Calculated properties

Within DFT-PBEsol, BaSnO3 [C2/m] is found to have a calculated E_g (direct) of 2.341 eV. Measurements on BaSnO3 (cubic perovskite, Pm-3m) find a smallest direct gap of 3.5 eV (approximate).

hexagonal CdHOBr [P63mc] (under biaxial strain of +1.5% in the (0001) plane) was studied in HISS, where its calculated E_g (direct) equals 3.519 eV.

orthorhombic LiMgAlO3 [Imm2] was studied in DFT-PBEsol, where its calculated E_g (direct) equals 5.043 eV.

Sn2TiS2Se4 [P-3m1] was studied in CAM-B3LYP, where its calculated E_g (direct) equals 3.226 eV.

wurtzite GaP [P63mc] (pressurized to 1 GPa) was studied in DFT-r2SCAN, where its calculated E_g (direct) equals 1.773 eV. When GaP (P63mc) is measured, the band gap is 2.19 eV (nanostructure, film, 10 K, photoluminescence excitation).

Within DD-r2SCANH, tetragonal ordered Mg0.5Zn0.5O [P-4m2] (pressurized to 10 GPa) is found to have a calculated E_g (direct) of 5.175 eV. Measurements on Mg0.5Zn0.5O (alloy, P63mc) find a band gap of 4.5 eV (film).

rhombohedral ordered AlAs0.2Sb0.8 [R3m] (pressurized to 6 GPa) was studied in DFT-HSE06, where its calculated E_g (direct) equals 1.331 eV.

rhombohedral Be2CdZn2Se5 [R3m] was studied in DFT-HSE06, where its calculated E_g (direct) equals 2.425 eV and its hole eff. mass (directional harmonic avg.) equals 0.500 m0.

Within DFT-HSE06, tetragonal MoPtO4 [I41md] (in the MnPtO4 lattice) (remark: doubtful) is found to have a calculated E_g (direct) of 0.864 eV.

monoclinic ZrSe2I2 [C2/m] (+2% equibiaxial strain in (001), other strain components zero) was studied in HSE06+D3(BJ), where its calculated E_g (direct) equals 1.853 eV, its strain energy E_s equals 5.928 meV/atom and its average in-plane stress (σ_xx + σ_yy)/2 (tensile > 0) equals 1.504 GPa.

chalcopyrite AgAlSe2 [I-42d] (pressurized to 1 GPa) was studied in DFT-HSE06, where its calculated E_g (direct) equals 2.361 eV. Experiment gives AgAlSe2 (I-42d) at ambient pressure a band gap of 2.55 eV.

rhombohedral Sr2TeBr2 [R-3m] was studied in DD-RSH-CAM, where its calculated E_g (direct) equals 5.105 eV.